| Compound | Symmetry | Theory | Remark | Result | observed |
|---|---|---|---|---|---|
| Pd5Zn | C2/m | r²SCAN | - | unscreened plasma energy of free electrons 5.30 eV; least unscreened plasma energy over polarisations 4.28 eV; plasmonic quality −ε1/ε2 at 633 nm 0.73; sunlight absorbed by an opaque piece 29 %; daylight through a 10 nm film 25 %; width of hyperbolic range 0.00 eV | - |
| Ba3LuB9O18 | P63/m | r²SCAN | - | volume 12 Å³ per atom | - |
| CaZn2Ga3 | P6/mmm | r²SCAN | - | nearest neighbours (Zn–Ga) 2.62 Å; nearest neighbours (Ca–Zn) 3.23 Å | - |
| AgMgIn2Te4 | Fmm2 | r²SCAN+rVV10 | - | states at Fermi level with spin-orbit coupling 0.18 per eV per atom | - |
| Mn5Fe2 | C2/c | r²SCAN | - | bulk modulus 92 GPa | - |
| La2RuAgGa | P21/m | r²SCAN | - | volume 25 Å³ per atom | - |
| Sr2AuSb2 | C2/m | r²SCAN+rVV10 | - | permittivity at 633 nm (ε1) 12; permittivity at 633 nm (ε2) 13 | - |
| Ba5AlMo2O11 | Pnma | HSE06 | - | calculated band gap 1.7 eV | - |
| Hf2Ni3Zn2 | R-3m | r²SCAN | - | colour CIELAB (L*) 76; colour CIELAB (a*) 4; colour CIELAB (b*) 5; colour CIELAB (C*) 6 | - |
| Ba2Ca(PO4)2 | C2/m | r²SCAN | - | mean electron effective mass 0.71 electron masses | - |
| Cs2USe3 | C2/m | r²SCAN+rVV10 shifted to the HSE06 gap | - | refractive index at long wavelengths 2.16; electronic permittivity 4.66; refractive index at 589 nm 2.29; birefringence at long wavelengths 0.080; birefringence at 589 nm 0.138; onset of direct absorption at 1 per μm 2.45 eV | - |
| Ag2BiSbS4 | Imma | r²SCAN | - | mean Bader basin volume (Ag) 18.9 Å³; mean Bader basin volume (Bi) 21.4 Å³; mean Bader basin volume (Sb) 20.3 Å³; mean Bader basin volume (S) 23.8 Å³ | - |
| Er6IrI10 | P-1 | r²SCAN+rVV10 | - | elastic constant (C24) -1.1 GPa; elastic constant (C25) -2.0 GPa; elastic constant (C26) -4.5 GPa; elastic constant (C34) -6.0 GPa; elastic constant (C35) -3.6 GPa; elastic constant (C36) -0.6 GPa | - |
| Ta3O2 | Aem2 | r²SCAN | metallic, and in good metals electrons carry most of the heat | bulk over shear modulus 2.08; longitudinal sound speed 4.99 km/s; transverse sound speed 2.70 km/s; mean sound speed 3.01 km/s; Debye temperature 370 K; minimum lattice thermal conductivity 0.98 W/(m K) | - |
| Rh2SnAs | P21/m | r²SCAN | - | mean interband ε2 from 800 to 2500 nm 25 | - |
| BaAgSb | R3m | r²SCAN+rVV10 | - | volume 32 Å³ per atom | BaAgSb (P63/mmc): volume 30.99 Å³/atom (diffraction) |